How well do first-principles methods describe B2 ScPt (Pm-3m)?

Volume: calculated: BLYP 18.78 Å³/atom; DFT-LDA 16.83 Å³/atom; r²SCAN0 17.59 Å³/atom; r²SCAN+D3 17.41 Å³/atom; GGA-PBEsol 17.32 Å³/atom; LAK 18.26 Å³/atom; SCAN 17.35 Å³/atom; HSE06 hybrid DFT 17.65 Å³/atom; PET-OMATPES (a learned potential that was trained on r²SCAN), at its own relaxed structure and not DFT's 17.8 Å³/atom; r2SCAN meta-GGA 17.72 Å³/atom; r²SCANh 17.66 Å³/atom; PET-MAD (a learned potential that was trained on r²SCAN), at its own relaxed structure and not DFT's 17.65 Å³/atom; PBE0 17.75 Å³/atom; optB86b-vdW 17.59 Å³/atom | expt.: 17.48 Å³/atom (diffraction); 17.45 Å³/atom (diffraction)
Debye temperature: calculated: DFT-LDA 255.1 K; RPBE 247.2 K; r2SCAN meta-GGA 256.8 K; optB88-vdW 252.7 K; GGA-PBE 249.7 K; SevenNet-0 (machine-learned potential) 113 K; GGA-PBEsol 255.3 K; rev-vdW-DF2 255.6 K; PET-OMAD-S (machine-learned potential) 244 K | expt.: 227 K (CsCl type, calorimetric, extrapolated to 0 K)
Band gap: calculated: DFT-LDA 0.00 eV; RPBE 0.00 eV; optB86b-vdW 0.00 eV; PW91 0.00 eV; PBEsol+SOC 0.00 eV; WC 0.00 eV; r²SCAN+rVV10 0.00 eV; HSE12 0.00 eV; rev-vdW-DF2 0.00 eV; GGA-PBE 0.00 eV; r2SCAN meta-GGA 0.00 eV; GGA-PBEsol 0.00 eV; rVV10 0.00 eV; HSE06 hybrid DFT 0.00 eV | expt.: 0 eV (CsCl type, a metal, no gap)